Within B3LYP, B3PAsSb (No. 8) is found to have a calculated energy band gap of 1.98 eV.

ScMoV4 (No. 216) was studied in HSE12, where its calculated energy band gap equals 0.00 eV.

Fr6H2BrCl3 (No. 8) (+3% biaxial strain in the (100) plane, other dimensions held) was studied in HSE, where its calculated energy band gap equals 3.44 eV.

GaAl5PAs5 (No. 156) (+2.4% biaxial strain in the (0001) plane) was studied in r²SCAN, where its calculated energy band gap equals 1.43 eV.

LaCuGa2Al4 (No. 123) (on the lattice of LaAuGa2Al4) was studied in optB86b-vdW, where its calculated energy band gap equals 0.00 eV.

Within r²SCAN, LuHf3Pd4 (No. 8) is found to have a calculated energy band gap of 0.00 eV.

Ni3Zn (No. 123) was studied in SCAN, where its calculated energy band gap equals 0.00 eV.

In the lab, Cd0.5Zn0.5S0.5Se0.5 (wurtzite, P63mc) shows a band gap of 2.43 eV (film, 300 K, optical transmission). Within HISS, ZnCdSSe (No. 8) (+0.5% biaxial strain in the (001) plane) is found to have a calculated energy band gap of 2.56 eV.